Simulation summary

With LDA, we obtain for LaAg2In (Fm-3m) (+1.5% biaxial strain in the (110) plane) a calculated band gap E_g of 0.0 eV.
With MACE-MPA-0 (machine-learned potential), we obtain for hexagonal ordered Ge0.75Sn0.25 (P-6m2, no. 187) a ΔH_f of 0.0 eV per atom.
With PET-OMat-S (machine-learned potential), we obtain for a sheet of RuFeBr6 (-0.8% biaxial strain in its plane) an E_strain of 6.757 meV atom⁻¹ and an average in-plane stress σ_2D (+ tensile, − compressive) of -0.896 N/m.
Calculations on Ga2InN3 (P-3m1) with PBE yield a calculated band gap E_g of 0.3 eV.
Calculations on monoclinic Ge2ZnO3 (C2/m, no. 12) with HSE06@PBE yield a calculated band gap E_g of 2.9 eV.
With SevenNet-l3i5 (machine-learned potential), we obtain for Pb2HfTiO6 (Fm-3m) (remark: without LO-TO splitting) a highest optical phonon frequency at Γ of 802 1/cm.
With PBE, we obtain for rhombohedral ordered In0.5Ga0.5As (R3m, no. 160) a cell volume per atom of 27 Å^3/atom.
With LDA, we obtain for trigonal InAl2BSb4 (P3m1, no. 156) a mean density of states in a window of roughly ±0.2 eV centred on E_F of 0.091 states/eV per atom.
With MACE-MPA-0 (machine-learned potential), we obtain for orthorhombic ordered Ge0.5Si0.5O2 (Cmmm, no. 65) (uniaxial strain ε = +2.4% along [001]) a cell volume per atom of 9 Å^3/atom.
With SCAN, we obtain for cubic Ti-Pd-Ag-In compound TiPdAgIn (F-43m, no. 216) (4 GPa) a density of states at the Fermi level of 0.449 states/eV per atom and a mean carrier speed at the Fermi energy of 3.911 10⁵ m/s.
Calculations on tetragonal ordered In0.8Al0.2P0.2Sb0.8 (P4mm, no. 99) (4 GPa) with PBEsol yield a mean density of states in a window of roughly ±0.2 eV centred on E_F of 0.509 states/eV per atom.
Calculations on cubic W (Im-3m, no. 229) (under biaxial strain of +1.5% in the (110) plane) with GFN1-xTB (tight binding) yield a cell volume per atom of 17 Å^3/atom. Measurements on unstrained W (Im-3m) find a volume of 15.85 Å³/atom (298 K, diffraction).
With r²SCAN, we obtain for CsHgAs3O6 (R3) (remark: doubtful) an a-axis lattice constant of 9.801 Å and a mean distance between the mercury site and the 3 closest atoms of 2.420 Å.
Calculations on monoclinic IrPt3Ge2Si2 (Pm, no. 6) (under biaxial strain of +1% in the (001) plane) with PBE yield a first-shell Pt bond distance (max.) of 3.169 Å and a (001) out-of-plane strain of -0.969 %.
Calculations on tetragonal Ag4AsI (I4/mmm, no. 139) with PET-OMAD-S (machine-learned potential) yield a bulk modulus of 62 GPa.
Calculations on tetragonal chromium manganese zinc carbide (Cr3Mn3Zn2C2) (P-4m2, no. 115) with PBE yield a net magnetic moment μ of 1.1 μB/atom.